compound; space group; system; experiment; functional; remark; result
ordered MgS₀.₅Se₀.₂₅Te₀.₂₅; P3m1, no. 156; -; -; SCAN; -; theoretical E_g (direct) 1.864 eV
NbN; Fm-3m; on the lattice of HfN; NbN (Fm-3m): bulk modulus = 319 GPa (on a polycrystal); PW91; -; bulk modulus B 216 GPa
O₄TiV; P2₁/c, no. 14; -; -; DFT (LDA); doubtful; "electronic DOS in a window of about ±0.4 eV centered on the Fermi energy 0.458 states/eV per atom; DOS spin polarization near E_F 58.38 %"
L12 NbZn₃; Pm3̄m, no. 221; -; -; r2SCAN+rVV10; -; "electronic DOS in a window of about ±0.2 eV centered on the Fermi energy 0.324 states/eV per atom; mean carrier speed at the Fermi energy 5.803 10⁵ m/s"
NaP2SbSe6; C2; -; -; r2SCAN+D3(BJ); -; mean distance d_avg of the 6 nearest atoms from the Na site 2.952 Å
ordered AgCl₀.₅I₀.₅; P4mm, no. 99; -; -; r2SCAN+D4; -; electron effective mass m* 0.24 m_0
HgK₆Te₄; P6₃mc, no. 186; -; -; PET-MAD-S 1.6 (machine-learned potential); -; "G_H 6.81 GPa; Hill Young's modulus E_H 17.75 GPa; C11 29.56 GPa; C12 14.48 GPa; C13 11.24 GPa; C33 14.53 GPa"
Ge₂PbSi; Pmm2, no. 25; -0.8% axial strain in the [100] direction; -; DFT-PBE; -; "electronic DOS in a window of about ±0.2 eV centered on the Fermi energy 0.092 states/eV per atom; E(ε) − E(0) 0.423 meV per atom; σ_uniaxial (tensile > 0) -0.595 GPa"
Cd3Ga2SnO8; Cm; +2% biaxial strain in the (100) plane; -; DFT (LDA); -; theoretical E_g 0.3 eV
AlMo₂; Fm3̄m, no. 225; -; -; DFT (LDA); -; "electronic DOS in a window of about ±0.2 eV centered on the Fermi energy 1.310 states/eV per atom; mean carrier speed at the Fermi energy 3.251 10⁵ m/s"
HfSeTe; -; nanosheet; -; DFT-PBEsol; -; "average nearest-neighbor distance 2.738 Å; thickness excluding van der Waals radii 3.513 Å; cell parameter a 3.719 Å; mean distance d_avg of the 6 nearest atoms from the Hf site 2.778 Å"
Si6C5Ge; P3m1; at 1.5 GPa; -; DFT (LDA); -; electronic DOS in a window of about ±0.4 eV centered on the Fermi energy 0.142 states/eV per atom
O₆Pb₂SnTi; Amm2, no. 38; strained +4.5% in shear between [001] and [010]; -; PBE0; -; theoretical E_g 3.9 eV
Pb₂ScNbO₆ (lead scandium niobate); P4/mmm, no. 123; -; -; vdW-DF-cx; doubtful; orientationally averaged effective hole mass (harmonic average) 0.456 m_0
NiSi₄Ti₂Zr; Pm, no. 6; -; -; DFT (LDA); -; electronic DOS in a window of about ±0.2 eV centered on the Fermi energy 0.585 states/eV per atom
AuCuSn₂; P3̄1m, no. 162; -1.2% axial strain in the [11̄00] direction; -; PET-OMat-S (machine-learned potential); -; V/N 22 A^3/atom
RhRu; Pm3̄m, no. 221; -; -; DFT-PBEsol; doubtful; net magnetization 0.3 μB per atom
Bi₂GeTe₄; R3̄m, no. 166; P = 3 GPa; Bi2GeTe4 (R-3m) at ambient pressure: volume = 29.61 Å³/atom (diffraction); GFN1-xTB (tight binding); -; V/N 27 A^3/atom
ordered Sc₀.₆Al₀.₂Ga₀.₂N; Imm2, no. 44; +0.75% biaxial strain parallel to (010); -; MACE-MPA-0 (machine-learned potential); -; "E(ε) − E(0) 1.512 meV per atom; average in-plane stress (tensile positive) 3.004 GPa"
ordered Ge₀.₂Si₀.₈; C2/m, no. 12; -; -; DFT (LDA); doubtful; electron effective mass m* 0.27 m_0
w-boron nitride; P6₃mc, no. 186; +1.2% biaxial strain parallel to (0001); unstrained BN (F-43m): volume = 5.91 Å³/atom (diffraction); non-SCC DFTB (tight binding); -; V/N 7 A^3/atom
O₆Sn₂Th; P3̄1m, no. 162; -; -; DFT-r2SCAN; -; maximum zone-centre vibrational frequency of the computational cell 682.0 cm⁻¹
N₆Nb₂Ti₃V; Amm2, no. 38; +3% biaxial strain parallel to (001), zero out-of-plane strain; -; DFT-r2SCAN; -; theoretical E_g 0.0 eV
ordered Si₀.₅Sn₀.₅; F4̄3m, no. 216; +1% axial strain in the [111] direction; -; DFT-PBE; -; theoretical E_g 0.3 eV